DFT results

We ran DFT-r2SCAN on V substituting for Cr in Cr3C2 in R-3c (1 in 24) (remark: doubtful: the cells may be in different spin or electronic states, so their differences needn't come from the stated change) and found that its substitution energy is -1.2 eV.
We ran TASK on an isolated sheet of GeSbTe in Pnna, No. 52 (2-layer stack) and found that its computed band gap is 1.7 eV.
When an Y$_{2}$Ge$_{3}$(001) slab in Immm, No. 71 (4.2 Å thick layer) is calculated with DFT-HSE06, the work function is 2.6 eV.
We ran DFT-PBEsol on Ta$_{2}$MnFe in Fm-3m, No. 225 and found that its elastic constant C12 is 178.8 GPa, its elastic constant C44 is 84.71 GPa, its largest spin moment on one atom is 0.900 μB, its Poisson's ratio (Hill average) is 0.335, its longitudinal speed of sound in a polycrystal is 5.148 km/s and its transverse speed of sound in a polycrystal is 2.566 km/s.
We ran DFT-r2SCAN on Mg2Zn2SSeTe2 in P-4 and found that its hole mass (harmonic mean over directions) is 0.523 m_e.
We ran DFT-r2SCAN on a neutral vacant Rh site (5-fold site) in La$_{2}$Rh$_{3}$GaSi$_{4}$ in P-4m2, No. 115 (simulation box of 30 atoms) and found that its mean outward shift of the defect site's first shell of neighbours is -0.047 Å and its largest shift of a host atom is 0.406 Å.
When the (001) surface of V2WSi6 in C222 (19.1 Å film) is calculated with DFT-r2SCAN, the density of states within about 0.2 eV of the Fermi level is 0.609 states/eV per atom.
When a MgZr$_{2}$N$_{3}$(001) slab in Pnma, No. 62 (4.8 Å thick layer) is calculated with PET-MAD-S 1.6 (machine-learned potential), the surface energy is 2.9 J/m².
We ran DFT-PBEsol on CuNiO$_{2}$ in I4$_{1}$22, No. 98 and found that its density of states within about 0.4 eV of the Fermi level is 0.566 states/eV per atom and its energy of mixing from CuO and NiO in the P42/mmc structure is 5.753 meV/atom.
When a neutral Sc vacancy in La2Sc2Ge2N in I4/mmm (35-atom cell) is calculated with DFT-r2SCAN, the density of states within about 0.4 eV of the Fermi level is 0.475 states/eV per atom.
We ran DFT-r2SCAN on Hf8NiGe3 in P422 (remark: doubtful) and found that its density of states within about 0.4 eV of the Fermi level is 0.741 states/eV per atom.
We ran DFT (LDA) on a film with its surfaces parallel to the (100) planes of CaMgSb$_{2}$ (~9 Å thick ({100} of the parent tetragonal lattice)) (remark: doubtful: the gap is so narrow that the bands may be crossed or inverted) and found that its computed smallest direct gap is 0.275 eV.
When a neutral vacant Hg site (site 1 of 2) in ordered Cd$_{0.375}$Hg$_{0.375}$Zn$_{0.25}$Se in Cmm2, No. 35 (32-atom host supercell, chemical potentials taken from the elemental phases) is calculated with DFT (LDA) (remark: doubtful: it includes the strain energy of another functional's geometry), the formation energy is 2.5 eV.
We ran mBEEF on Si substituting for As in BaPt2As2 in I4/mmm (1 in 10) (remark: doubtful: it includes the strain energy of another functional's geometry) and found that its substitution energy is 0.1 eV.
We ran PET-MAD-S 1.6+D3(BJ) (machine-learned potential) on ordered FrBr$_{0.4}$I$_{0.6}$ in C2/m, No. 12 (remark: without LO-TO splitting) and found that its highest zone-center phonon is 64 cm⁻¹.
When In at the Ge position (site 1 of 2) in GeS$_{2}$ (germanium disulphide) in Fdd2, No. 43 (1 of 12 replaced) is calculated with DFT-r2SCAN, the substitution energy is 0.7 eV.
We ran PET-OMat-S (machine-learned potential) on Pd$_{2}$Ga$_{2}$Al in P-3m1, No. 164 and found that its formation energy is -0.6 eV per atom.
We ran CAM-B3LYP on Li$_{2}$CaPbCl$_{6}$ in R3, No. 146 and found that its computed widest gap near the Fermi level is 8.056 eV and its computed gap between filled and empty levels is 8.056 eV.
We ran PET-MAD-S 1.6 (machine-learned potential) on KTl$_{2}$AgH$_{4}$ in Imm2, No. 44 and found that its formation energy is 0.1 eV per atom.
When the (11-20) surface of NaNiO6I in P312 (9.9 Å film) is calculated with DFT-r2SCAN, the electron affinity is 6.3 eV.
When La$_{3}$Co$_{2}$Ni$_{4}$ in C2/m, No. 12 is calculated with DFT-PBEsol, the volume is 18 Å³ per atom.
We ran DFT-PBEsol on SbPS4 in C2221 and found that its volume is 25 Å³ per atom. In the lab, SbPS4 (P-1) shows a volume of 25.58 Å³/atom (293 K, diffraction).
When Br substituting for F (next to 4 Rb) in Rb3PdF5 in P4/mbm (1 in 20) is calculated with r2SCAN+D3(BJ)-ATM, the computed widest gap near the Fermi level is 2.704 eV and the computed gap between filled and empty levels is 2.704 eV.
We ran DFT-HSE06 on Sb at the As position (site 2 of 5) in BeAs$_{2}$ in C2/c, No. 15 (1 of 16 replaced) (remark: doubtful: it includes the strain energy of another functional's geometry) and found that its substitution energy is 0.5 eV.